- rock-salt lanthanum monosulphide: LDA bulk modulus 97 GPa; vs experiment: bulk modulus 89 GPa (powder, synchrotron X-ray diffraction in a diamond anvil cell)
- SnMoS2Se2 (P3m1): rVV10 density of states within about 0.4 eV of the Fermi level 0.278 states/eV per atom